ZrPtNi2Si4 [Pm] was studied in MACE-MPA-0 (machine-learned potential) (remark: doubtful: it relaxed to a cell whose proportions differ from the given one's by over 8%), where its formation energy per atom equals -0.49 eV/atom. AlB2-type CaGa2 [P6/mmm] was studied in PET-OMAD-S (machine-learned potential) (remark: doubtful: it relaxed to a cell whose proportions differ from the given one's by over 8%), where its mean atomic volume equals 21.4 A^3/atom. SnPbGe2 [R3m] was studied in PBEsol, where its formation energy per atom equals 0.16 eV/atom. In3AlO6 [R3] was studied in GW (G₀W₀@PBEsol), where its calculated min. direct gap equals 3.317 eV. Within r2SCAN, a two-dimensional crystal of PtSSe is found to have an electron affinity (EA) of 4.47 eV. Within PBE, SiO2 [Pna21] (-1.5% uniaxial strain along [001]) (remark: doubtful) is found to have a hole effective mass m_h* harmonically averaged over directions of 2.268 m₀. A two-dimensional crystal of GeSe (uniaxially strained by +2.25% along a shortest lattice vector, transverse dimensions unchanged) was studied in PBEsol, where its average nearest-neighbour interatomic distance equals 2.498 Å, its thickness t measured between outermost atomic centres equals 2.631 Å, its minimum first-shell distance around Se equals 2.498 Å and its maximum first-shell Se–neighbour separation r_max equals 2.690 Å. Within PET-OMAD-S+D3(BJ) (machine-learned potential), ordered Sr0.5Ba0.5ZrO3 [P4/mmm] is found to have a mean atomic volume of 14.1 A^3/atom. Within PBE, SrGa2In2 [Imm2] (-2.4% biaxial strain in the (010) plane, other dimensions held) is found to have an average nearest-neighbour interatomic distance of 2.830 Å, a minimum first-shell distance around In of 2.631 Å and a maximum first-shell In–neighbour separation r_max of 2.888 Å. In3AlGa2As6 [P31m] was studied in r2SCAN, where its formation energy per atom equals -0.41 eV/atom. Within PBE0, cubic SrTiO3 [Pm-3m] is found to have a calculated min. direct gap of 4.410 eV. As measured, SrTiO3 (Pm-3m) has a smallest direct gap of 3.75 eV (perovskite, ellipsometry). Within LAK, HfTaNbN3 [I4mm] (remark: doubtful: it includes the strain energy of another functional's geometry) is found to have a formation energy per atom of -1.27 eV/atom. Within PET-OMat-S (machine-learned potential), Ga3Al3As5Sb [P3m1] (remark: without LO-TO splitting) is found to have a highest-frequency Γ mode without LO–TO splitting of 363 1/cm. LaIr3 [R-3m] (+3% axial strain along [1-100] at fixed cross-section) was studied in r2SCAN (remark: doubtful: the cells may differ in a second way, such as a distortion that only some of them made, so their differences needn't come from the stated change), where its density of electronic states g(E) within roughly 0.4 eV on either side of the Fermi level equals 0.827 states/eV per atom, its strain energy E_s equals 13.51 meV/atom and its uniaxial stress (tension positive) equals 7.826 GPa. orthorhombic MnNiGe [Pnma] (+3.6% uniaxial strain along [010]) was studied in PBE, where its net magnetization equals 0.99 μB per atom. Li8SnO6 [R-3] was studied in PBE, where its calculated min. direct gap equals 4.183 eV. Ga3As2Sb [P3m1] (fixed In3As2Sb cell) was studied in PBE (remark: doubtful), where its density of electronic states g(E) within roughly 0.2 eV on either side of the Fermi level equals 0.089 states/eV per atom. ordered AlTe0.5S0.5 [Fmmm] (fixed Ga2TeS cell) was studied in r2SCAN, where its average nearest-neighbour interatomic distance equals 2.598 Å and its mean first-shell distance at the Al site equals 3.170 Å. Within PBE+U, SrCr2SnO6 [Amm2] is found to have a lattice parameter a of 3.963 Å, a lattice constant b of 7.908 Å and a c-axis lattice parameter of 7.596 Å. A sheet of SnSb2Te4 was studied in PBE, where its calculated energy band gap equals 0.56 eV. KCdCO3F [P-6m2] was studied in vdW-DF-cx (remark: doubtful), where its hole effective mass m_h* harmonically averaged over directions equals 5.452 m₀. fergusonite YNbO4 was studied in vdW-DF (remark: doubtful), where its hole effective mass m_h* harmonically averaged over directions equals 2.012 m₀. Within PBE, CoNi3B2 [Fmm2] is found to have a density of electronic states g(E) within roughly 0.2 eV on either side of the Fermi level of 0.726 states/eV per atom, a spin polarization ratio near the Fermi energy of -15.76 % and a maximum local spin moment of 0.702 Bohr magnetons. Within PW91, Bi2Se [P-3m1] (+3% equibiaxial strain in (10-10), other strain components zero) (remark: doubtful) is found to have a density of electronic states g(E) within roughly 0.4 eV on either side of the Fermi level of 0.486 states/eV per atom. Within PBEsol, MgCdCu4Si2Se8 [Pm] (+2% biaxial strain in the (001) plane) is found to have a maximum first-shell Cd–neighbour separation r_max of 2.696 Å and a strain component in the direction normal to (001) of -1.903 %. Ag2HgI4 [I-4] was studied in revPBE+D3(BJ), where its formation energy per atom equals -0.51 eV/atom. Within PBE, TiSiO4 [F-43m] (remark: doubtful) is found to have a hole effective mass m_h* harmonically averaged over directions of 1.616 m₀. Within PBEsol, ordered In0.25Ga0.75N [Cm] (under biaxial strain of -3% in the (100) plane) is found to have a lattice parameter a of 12.15 Å, a lattice constant b of 3.168 Å, a c-axis lattice parameter of 5.508 Å, a D_calc of 6.662 g/cm^3, an average nearest-neighbour interatomic distance of 1.942 Å and a minimum first-shell distance around Ga of 1.901 Å. ordered MoS1.5Se0.5 [P3m1] (shear strain of +3.6% between the [11-20] and [0001] directions) was studied in LDA, where its hole effective mass m_h* harmonically averaged over directions equals 0.783 m₀, its strain energy E_s equals 1.428 meV/atom and its shear stress τ equals 0.695 GPa. Within PBEsol, CaZrC4 [P-1] (+3.6% biaxial strain in the (001) plane) is found to have a mean atomic volume of 13.1 A^3/atom. AgSr2CBr [P4/mmm] was studied in PBE, where its D_calc equals 4.837 g/cm^3, its average nearest-neighbour interatomic distance equals 2.639 Å, its lattice parameter a equals 5.565 Å, its c-axis lattice parameter equals 4.157 Å and its ⟨d_NN⟩ (Ag site, 2-fold coordination) equals 2.079 Å. Within rigid-ion Morse (force field), ordered Ba0.5Sr0.5TiO3 [Fm-3m] (under biaxial strain of -1% in the (111) plane) is found to have a strain energy E_s of 3.022 meV/atom and a mean in-plane stress σ_∥ (positive = tensile) of -3.955 GPa.